Simulation summary

[HSE06 hybrid DFT] Gd5YAg4Al2 [I4/mmm, #139]: calculated band-gap energy = 0.00 eV
[HSE06+D3(BJ)] Pt5Se6Te4 [P3m1], at 0.5 GPa: calculated band-gap energy = 0.00 eV
[HSE06 hybrid DFT] chalcopyrite copper indium selenide [I-42d, #122]: calculated band-gap energy = 0.76 eV [measured: band gap 1.0 eV (chalcopyrite, direct)]
[r2SCAN meta-GGA] Pt6SiGe3 [C2/m], -0.8% uniaxial strain along [100]: calculated band-gap energy = 0.00 eV
[HISS] HgZnTe2 [I-42d, #122]: calculated band-gap energy = 1.36 eV
[DFT-LDA] In5Ga2P5As2 [R3m]: calculated band-gap energy = 0.00 eV
[rSCAN] MgIn2ZnF6 [Fm-3m, #225]: calculated band-gap energy = 2.99 eV
[HSE06 hybrid DFT] InAl4SbAs4 [R3m], +1% biaxial strain in the (11-20) plane: calculated band-gap energy = 1.17 eV
[HSE06 hybrid DFT] KCaClBr2 [Cmcm, #63]: calculated band-gap energy = 5.85 eV
[DFT-LDA] 2H-tungsten(IV) selenide, uniaxially strained by +3% along [11-20], zero transverse strain: calculated band-gap energy = 0.92 eV [measured: unstrained WSe2 (layer-type, P63/mmc): band gap 1.2 eV]
[HISS] In2GeTe [I-42d, #122], biaxial ε∥ = -0.8%, (001) plane: calculated band-gap energy = 0.81 eV
[HSE06 hybrid DFT] GaAlN2 [Pmmn, #59]: calculated band-gap energy = 3.52 eV
[HSE06 hybrid DFT] Sr2Li2HfSe5 [C2/m, #12], -1.5% (001) biaxial strain, out-of-plane dimension fixed: calculated band-gap energy = 1.41 eV
[HISS] Ru5Ge [P2/m, #10]: calculated band-gap energy = 0.00 eV
[HSE06+D3] InCl2I [C2/m]: calculated band-gap energy = 3.62 eV
[rev-vdW-DF2] Ga4PSb3 [P-4m2, #115]: calculated band-gap energy = 0.00 eV
[TASK] Pb7Se6Te [R3m, #160]: calculated band-gap energy = 1.72 eV
[DFT (PBEsol)] SrAg2PbGe [C2, #5]: calculated band-gap energy = 0.00 eV
[r2SCAN+SOC] SrCaMgS3 [C2/c, #15], same cell size and shape as SrCaMgSe3: calculated band-gap energy = 3.16 eV
[MS1] Ba4SnP [P4/mmm, #123], same cell size and shape as Sr4SnP: calculated band-gap energy = 0.00 eV
[DFT-LDA] LaPdMnGe2 [I-4m2, #119], P = 5 GPa: calculated band-gap energy = 0.00 eV
[DFT (PBEsol)] Hf4Mn [I4/m, #87]: calculated band-gap energy = 0.00 eV
[r2SCAN+SOC] Cu2Zn3 [R-3m, #166], same cell size and shape as Pd2Zn3: calculated band-gap energy = 0.00 eV
[DFT-LDA] Ti4IrRh3Sb4 [P-43m, #215]: calculated band-gap energy = 0.73 eV
[DFT (PBEsol)] MgAl2GeN4 [I-42m]: calculated band-gap energy = 3.28 eV
[GLLB-SC] chalcopyrite CuGaS2 [I-42d], -0.75% biaxial strain in the (001) plane: calculated band-gap energy = 2.22 eV [measured: unstrained CuGaS2 (I-42d): band gap 2.43 eV]
[DFT (PBEsol)] Cd2HgZnTe4 [Pmm2, #25]: calculated band-gap energy = 0.31 eV
[DD-PBE0] GeHf3O8 [P2/m, #10]: calculated band-gap energy = 4.67 eV
[PBEsol0] Sb2SeTe2 [C2/m]: calculated band-gap energy = 0.88 eV [measured: Sb2SeTe2 (alloy, R-3m): band gap 0.38 eV (4.2 K, infrared transmission)]
[HSE06 hybrid DFT] Cs3H2F [Immm, #71]: calculated band-gap energy = 3.74 eV
[DSH] SrCa3Cl8 [Pm-3m, #221]: calculated band-gap energy = 8.00 eV
[HSE06 hybrid DFT] BaIrGe3 [I4mm, #107]: calculated band-gap energy = 0.00 eV